When the hafnium zirconium oxide HfZrO4 (space group P-4m2, tetragonal) ((001) in-plane biaxial strain of -1.2%) is calculated with PBEsol (remark: without LO-TO splitting), the highest Γ-point phonon frequency is 681 cm-1.

We ran EAM (force field) on Cu4PtAl5 intermetallic (space group P4/mmm, tetragonal) (remark: without LO-TO splitting) and found that its highest Γ-point phonon frequency is 297 cm-1.

When C10H18Br2N4S2Sn (space group P-1, triclinic) (at a pressure of 2 GPa) is calculated with PET-OMat-S+D3(BJ) (machine-learned potential) (remark: without LO-TO splitting), the highest Γ-point phonon frequency is 3275 cm-1.

We ran MACE-MPA-0 (machine-learned potential) on IrPt3Cu2Al3 intermetallic (space group Pmm2, orthorhombic) (remark: without LO-TO splitting) and found that its highest Γ-point phonon frequency is 376 cm-1.

When Mn5Pd (space group Amm2) is calculated with SevenNet-0 (machine-learned potential) (remark: without LO-TO splitting), the highest Γ-point phonon frequency is 304 cm-1.

We ran r2SCAN+D3(BJ) on C28H30O2S2 (space group P-1, triclinic) (remark: without LO-TO splitting) and found that its highest Γ-point phonon frequency is 3193 cm-1.

We ran EAM (force field) on MoCo5Pt6 intermetallic (space group Immm, orthorhombic) (remark: without LO-TO splitting) and found that its highest Γ-point phonon frequency is 236 cm-1.

We ran PBEsol on vacancy-ordered double perovskite Cl6PtRb2 ((001) in-plane biaxial strain of +1%) (remark: without LO-TO splitting) and found that its highest Γ-point phonon frequency is 338 cm-1.

When MgCdZn2O4 (space group Pm) (+1% biaxial strain in the (010) plane) is calculated with PBEsol (remark: without LO-TO splitting), the highest Γ-point phonon frequency is 577 cm-1.

We ran PET-OMat-S (machine-learned potential) on SrNiCu4 (space group P-6m2) (remark: without LO-TO splitting) and found that its highest Γ-point phonon frequency is 249 cm-1.

We ran PET-OMAD-S (machine-learned potential) on ScHfAl4 (space group F-43m) (remark: without LO-TO splitting) and found that its highest Γ-point phonon frequency is 485 cm-1.

When Lu6Se5 (space group C2/m) is calculated with PET-MAD-S 1.6 (machine-learned potential) (remark: without LO-TO splitting), the highest Γ-point phonon frequency is 196 cm-1.

When the copper indium tin antimonide Cu4In3Sn2Sb (space group P3m1, trigonal) is calculated with SevenNet-l3i5 (machine-learned potential) (remark: without LO-TO splitting), the highest Γ-point phonon frequency is 165 cm-1.

We ran PET-OMat-S (machine-learned potential) on Co4AgAl5 (space group P4/mmm) (remark: without LO-TO splitting) and found that its highest Γ-point phonon frequency is 388 cm-1.

When the tantalum ruthenium germanide TaRuGe (space group P-6m2, hexagonal) is calculated with WC (remark: without LO-TO splitting), the highest Γ-point phonon frequency is 283 cm-1.

We ran LDA on CrIr7 intermetallic (space group Fm-3m, cubic) (remark: without LO-TO splitting) and found that its highest Γ-point phonon frequency is 217 cm-1.

When the manganese nickel indium nitride MnNi2InN (space group P4/mmm, tetragonal) is calculated with MACE-MPA-0 (machine-learned potential) (remark: without LO-TO splitting), the highest Γ-point phonon frequency is 523 cm-1.

We ran r²SCAN on ScCr2AlO6 (space group R3) (remark: without LO-TO splitting) and found that its highest Γ-point phonon frequency is 682 cm-1.

We ran HSE06 on Mg4LaIn3 intermetallic (space group P4/mmm, tetragonal) (remark: without LO-TO splitting) and found that its highest Γ-point phonon frequency is 241 cm-1.

When the cesium lithium iron chloride Cs2LiFeCl6 (space group Fm-3m, cubic) is calculated with SevenNet-l3i5 (machine-learned potential) (remark: not the ground state; without LO-TO splitting), the highest Γ-point phonon frequency is 318 cm-1.

When the ruthenium nickel platinum silicide Ru2NiPtSi2 (space group P4/mmm, tetragonal) is calculated with PBEsol (remark: without LO-TO splitting), the highest Γ-point phonon frequency is 360 cm-1.

We ran PET-OMat-S (machine-learned potential) on Nb8Cu intermetallic (space group I4/mmm, tetragonal) (remark: without LO-TO splitting) and found that its highest Γ-point phonon frequency is 209 cm-1.

We ran BEEF-vdW on Ti2Co3Al (space group R-3m) (remark: without LO-TO splitting) and found that its highest Γ-point phonon frequency is 506 cm-1.

We ran GFN1-xTB (tight binding) on As4BIn4P (space group Imm2, orthorhombic) (remark: without LO-TO splitting) and found that its highest Γ-point phonon frequency is 669 cm-1.

We ran HSE06 on Zr3In2Ga intermetallic (space group P4/mmm, tetragonal) (remark: without LO-TO splitting) and found that its highest Γ-point phonon frequency is 213 cm-1.

When C2MoSi (space group P-4m2, tetragonal) is calculated with LDA (remark: without LO-TO splitting), the highest Γ-point phonon frequency is 728 cm-1.

We ran PBEsol on wolframite-type MgO4W (space group P2/c, monoclinic) ([100] axis strained by +1.5%, remaining dimensions unchanged) (remark: without LO-TO splitting) and found that its highest Γ-point phonon frequency is 891 cm-1. As measured, unstrained MgO4W (wolframite, P2/c) has a highest zone-centre phonon of 916.8 cm⁻¹ (single crystal, Raman scattering).

We ran PET-OMat-S (machine-learned potential) on In3B2Sb5 (space group I-4m2) (remark: without LO-TO splitting) and found that its highest Γ-point phonon frequency is 462 cm-1.

When TiMnRh2 intermetallic (space group P4/mmm, tetragonal) is calculated with MACE-MPA-0 (machine-learned potential) (remark: not the ground state; without LO-TO splitting), the highest Γ-point phonon frequency is 251 cm-1.

When GaTlBi2 intermetallic (space group Ama2, orthorhombic) is calculated with PET-OMAD-S (machine-learned potential) (remark: without LO-TO splitting), the highest Γ-point phonon frequency is 170 cm-1.

When C6H10N2O4 (space group Ibam, orthorhombic) (at a pressure of 4.5 GPa) is calculated with rVV10 (remark: without LO-TO splitting), the highest Γ-point phonon frequency is 3153 cm-1.

When rosiaite (O6PbSb2) is calculated with PBEsol (remark: without LO-TO splitting), the highest Γ-point phonon frequency is 640 cm-1.